First-principles data

Experiment gives MnFe2Si (Fm-3m) a = 5.669 Å (X-ray diffraction).
Task: estimate the DFT-PBEsol result for full-Heusler MnFe2Si.
Answer: lattice constant a 5.520 Å, density 7.691 g cm⁻³, average nearest-neighbour interatomic distance 2.390 Å, smallest first-neighbour distance of silicon 2.390 Å and longest Si bond length in the first coordination shell 2.390 Å